{"formula": "ordered Ge1.5Si1.5N4", "sg": "No. 6", "case": "uniaxial strain ε = +1.5% along [100]", "xc": "HSE06@PBE", "calculated electronic band gap [eV]": 4.78}
{"formula": "Cr2HfAlN4", "sg": "No. 10", "xc": "revPBE", "calculated electronic band gap [eV]": 0.00}
{"formula": "Ga4TeSeS2", "sg": "P3m1", "xc": "SevenNet-l3i5+D3(BJ) (machine-learned potential)", "cell volume per atom [Å^3/atom]": 24.7}
{"formula": "BiAs", "sg": "No. 216", "xc": "revPBE", "D(E) averaged from about 0.2 eV below to about 0.2 eV above EF [states/eV per atom]": 0.443, "energy relative to the R3m phase [meV per atom]": 202.1}
{"formula": "AuAgHg2", "sg": "No. 225", "xc": "PBEsol", "remark": "without LO-TO splitting", "highest optical phonon frequency at Γ [cm⁻¹]": 111}
{"formula": "cubic TbH2", "case": "ε_biax = -2.25% in the (111) plane, all other strains zero", "xc": "LDA (VWN)", "remark": "not the ground state", "average Fermi velocity [10⁵ m/s]": 0.487, "DOS spin polarization near EF [%]": -93.80, "maximum spin magnetic moment on a single atom [μB]": 5.892, "experiment": "unstrained TbH2 (Fm-3m): ordered moment = 7.6 μB (for Tb, 4.6 K, neutron diffraction)"}
{"formula": "Ti3VO8", "sg": "C222", "case": "-1% uniaxial strain along [100]", "xc": "PBE", "remark": "doubtful", "D(E) averaged from about 0.4 eV below to about 0.4 eV above EF [states/eV per atom]": 0.275, "DOS spin polarization near EF [%]": 91.40}
{"formula": "Zr6TiN7", "sg": "No. 166", "case": "ε_biax = +1.5% in the (0001) plane, all other strains zero", "xc": "r2SCAN", "calculated electronic band gap [eV]": 0.00}